| Crystal | Space group | lab value | Functional | Remark | Result |
|---|---|---|---|---|---|
| defect chalcopyrite MgGa2Se4 | - | band gap = 2.96 eV (defect chalcopyrite-like, tetragonal, powder, 300 K, UV-Vis-NIR diffuse reflectance) | G0W0 with the Wannier-Mott model (from r2SCAN) | with the binding by the Wannier-Mott model | calculated optical band gap (G0W0-BSE) 3.36 eV; G0W0-BSE energy of the first direct exciton 3.36 eV |
| BaSr4O5 | C2/m | - | G0W0 with the Bethe-Salpeter equation (from r2SCAN) | - | calculated optical band gap (G0W0-BSE) 4.60 eV; G0W0-BSE energy of the first direct exciton 4.65 eV; calculated E_b of the optical-gap exciton 0.52 eV |
| BaIn2C2 | P-3m1 | - | G0W0 with the Wannier-Mott model (from r2SCAN) | with the binding by the Wannier-Mott model | calculated optical band gap (G0W0-BSE) 0.40 eV; G0W0-BSE energy of the first direct exciton 0.40 eV |
| Ba3Al2N4 | Pnna | - | G0W0 with the Bethe-Salpeter equation (from r2SCAN) | estimated for the indirect exciton, with the direct one at 2.66 eV | calculated optical band gap (G0W0-BSE) 2.57 eV |
| AuGaI4 | I-4 | - | G0W0 with the Bethe-Salpeter equation (from r2SCAN) | - | calculated optical band gap (G0W0-BSE) 2.96 eV; G0W0-BSE energy of the first direct exciton 2.96 eV; calculated E_b of the optical-gap exciton 0.23 eV |
| BaB4S7 | Pmn2_1 | - | G0W0 with the Wannier-Mott model (from r2SCAN) | with the binding by the Wannier-Mott model | calculated optical band gap (G0W0-BSE) 4.13 eV; G0W0-BSE energy of the first direct exciton 4.13 eV |
| C18H5BO2NSClF10 | P-1 | - | G0W0 with the Bethe-Salpeter equation (from r2SCAN) | - | calculated optical band gap (G0W0-BSE) 4.21 eV; G0W0-BSE energy of the first direct exciton 4.21 eV; calculated E_b of the optical-gap exciton 2.06 eV; first singlet exciton binding energy using G0W0 levels 2.06 eV |
| Na3SbO4 | P2/c | - | G0W0 with the Bethe-Salpeter equation (from r2SCAN) | - | calculated optical band gap (G0W0-BSE) 4.49 eV; G0W0-BSE energy of the first direct exciton 4.49 eV; first singlet exciton binding energy using G0W0 levels 0.75 eV |